Simulation summary

Within r2SCAN meta-GGA, Ru₂NiTi₃ (space group P4/mmm) is found to have a slope of ln(magnetic moment) vs. ln(volume) of 1.79 and an inverse volume compressibility of 204 GPa.
NiAs-type iron mononitride was studied in r2SCAN meta-GGA, where its slope of ln(magnetic moment) vs. ln(volume) equals 2.57 and its inverse volume compressibility equals 74.0 GPa. As measured, it has a bulk modulus of 198 GPa (synchrotron powder XRD in a diamond anvil cell).